Simulation summary

With r2SCAN, we obtain for ordered Ta0.5Nb0.5P (space group Imm2, #44) ((010) plane strained biaxially by +2.4%, remaining dimensions unchanged) a lowest zone-centre optic mode frequency (negative when imaginary) of 149.8 cm-1.
With AM05, we obtain for Zn2AgAl (space group F-43m) a computed band-gap energy of 0.00 eV.
Calculations on Pb2HfRuO6 (space group P4/mmm) with AM05 yield a density of electronic states g(E) within roughly 0.2 eV on either side of the Fermi level of 0.374 states/eV per atom, a degree of spin polarisation around E_F of -9.41 % and a largest atomic spin magnetic moment of 1.076 Bohr magnetons.
Calculations on Cs2ZnBr4 (cesium tetrabromozincate) (space group Pnma, #62) (uniaxially strained by +1% along [010]) with PBE yield a cell volume per atom of 41.4 Å³ per atom. As measured, unstrained Cs2ZnBr4 (Pnma) has a volume of 38.24 Å³/atom (diffraction).
With r2SCAN, we obtain for KLaTi2O6 (space group P4/mmm, #123) a cell volume per atom of 11.9 Å³ per atom.
With r2SCAN, we obtain for TaWC2 (space group P4/mmm) (-1.2% biaxial strain in the (001) plane) a density of electronic states g(E) within roughly 0.2 eV on either side of the Fermi level of 0.390 states/eV per atom, an average v_F of 8.413 10⁵ m/s and an avg. in-plane stress (+ = tension) of -10.96 GPa.
Calculations on InGaSeTe (space group R3m, #160) with RPBE+D3 yield a formation energy of -0.48 eV atom⁻¹.
With PBEsol, we obtain for Pb3GeO5 (space group I4/mcm, #140) a cell volume per atom of 15.1 Å³ per atom. Experimentally, Pb3GeO5 (P21) has a volume of 16.69 Å³/atom (diffraction).
Calculations on L12 Ni3Fe with PBEsol yield a net magnetic moment μ of 1.18 μB/atom. As measured, it has a saturation moment per atom of 1.183 μB (magnetic induction).
Calculations on epsilon-titanium hydride with PBE yield a K_0 of 140 GPa. When it is measured, the bulk modulus is 142 GPa (powder, synchrotron X-ray diffraction to 90 GPa).
Calculations on In5GaP6 (space group P31m, #157) with PBE yield a mass density of 4.515 g cm⁻³, a mean nearest-neighbour distance of 2.498 Å, a lattice parameter along the a axis of 7.190 Å, a lattice parameter c of 6.815 Å and an average of the 4 shortest interatomic distances from the In site of 2.577 Å.
With PBEsol, we obtain for HgTiO3 (mercury titanate) (space group Imma, #74) a cell volume per atom of 11.3 Å³ per atom.
With HSE06, we obtain for Pb3ZrTi2O9 (space group Pmm2) a computed E_g^dir of 3.620 eV.
Calculations on TaO2F (space group P4/mmm) (-0.75% uniaxial strain along [110]) with GW (G0W0 from PBE) yield a computed E_g^dir of 3.920 eV. In experiments on unstrained TaO2F (perovskite-type with empty A site, Pm-3m), the band gap is 4.1 eV (powder, diffuse reflectance).
With r2SCAN+rVV10, we obtain for CuSbTe2 (copper antimony ditelluride) (space group R3m, #160) a density of electronic states g(E) within roughly 0.2 eV on either side of the Fermi level of 0.320 states/eV per atom and an average v_F of 3.742 10⁵ m/s.
Calculations on PdAuBi4Sb4 (space group C222) with MACE-MPA-0 (machine-learned potential) (remark: without LO-TO splitting) yield a maximum zone-center phonon frequency (no LO-TO splitting) of 113 cm-1.
With PBEsol, we obtain for ordered Mg0.25Zn0.75S (space group P3m1, #156) (-1.5% biaxial strain parallel to (0001)) a strain along the (0001) plane normal of 1.021 %.
Calculations on a sheet of Bi2Te3 (-1% biaxial strain in its plane) with PBE+D3 yield a strain energy per atom of 1.582 meV atom⁻¹ and an average in-plane stress σ_2D (+ tensile, − compressive) of -0.762 N/m.
With PBEsol, we obtain for Cd2Zn2S3Se (space group P3m1) (+3% biaxial strain in the (0001) plane) (remark: without LO-TO splitting) a maximum zone-center phonon frequency (no LO-TO splitting) of 322 cm-1.
Calculations on Nb6As5P (space group C2, #5) (+1% biaxial strain parallel to (001)) with PBEsol yield a lattice parameter along the a axis of 4.889 Å, a b of 11.64 Å, a lattice parameter c of 7.625 Å, a mass density of 7.774 g cm⁻³, a mean nearest-neighbour distance of 2.576 Å and a smallest first-neighbour distance of arsenic of 2.582 Å.
Calculations on MgTi2O4 (space group Fd-3m) (+1% biaxial strain in the (001) plane) with PBEsol yield a computed band-gap energy of 0.00 eV.
With PBEsol, we obtain for rhombohedral bismuth ferrite (uniaxially strained by +1% along [0001]) a net magnetic moment μ of 0.00 μB/atom. As measured, BiFeO3 (perovskite) has a saturation moment per atom of 0.01 μB (in a saturating field, 5 K, weak ferromagnetism of canted antiferromagnet, epitaxial film, SQUID magnetometry).
Calculations on Fe2CoNi (space group P-6m2) with PBE yield a density of electronic states g(E) within roughly 0.2 eV on either side of the Fermi level of 1.397 states/eV per atom, an average v_F of 2.207 10⁵ m/s, a degree of spin polarisation around E_F of -9.06 % and a largest atomic spin magnetic moment of 2.094 Bohr magnetons.
Calculations on AlNbO4 (aluminum niobate) (space group P-4m2, #115) with LAK (remark: doubtful: the cell is unstable against strain in DFT) yield an elastic stiffness coefficient c11 of 369.1 GPa, an elastic stiffness coefficient c12 of 273.5 GPa, an elastic stiffness coefficient c13 of 72.03 GPa, an elastic stiffness coefficient c33 of 258.6 GPa and an elastic stiffness coefficient c44 of -169.6 GPa.
With PBEsol, we obtain for LaTiAl2O6 (space group I-42m, #121) a net magnetic moment μ of 0.10 μB/atom.
With revPBE, we obtain for Zr3CN2 (space group I4/mmm) a density of electronic states g(E) within roughly 0.2 eV on either side of the Fermi level of 0.270 states/eV per atom.
Calculations on ordered Mg0.5Cd0.5S (space group P3m1, #156) (using the MgCdSe2 cell parameters) with HSE06@PBE yield a computed band-gap energy of 2.37 eV.
With r2SCAN, we obtain for Sr3Nb2S7 (space group C2/m, #12) (at p = 1.5 GPa) a density of electronic states g(E) within roughly 0.4 eV on either side of the Fermi level of 0.261 states/eV per atom.
Calculations on ordered Ta0.4Nb0.6N (space group C2/m, #12) (at p = 2 GPa) with r2SCAN+rVV10 yield a computed band-gap energy of 0.00 eV.
Calculations on CrNbCSi (space group R3m, #160) (+1% biaxial strain parallel to (0001)) with PBEsol yield a strain along the (0001) plane normal of -0.885 %.
Calculations on ordered Cd0.2Zn0.8O (space group Cm, #8) (+1.6% biaxial strain parallel to (001)) with PBEsol (remark: doubtful: the gap is so narrow that the bands may be inverted) yield a hole effective mass (harmonic mean over directions) of 0.155 m₀.
With revTPSS, we obtain for InGa2B2P5 (space group I-4m2, #119) ((001) plane strained biaxially by +1%, remaining dimensions unchanged) a computed band-gap energy of 0.50 eV.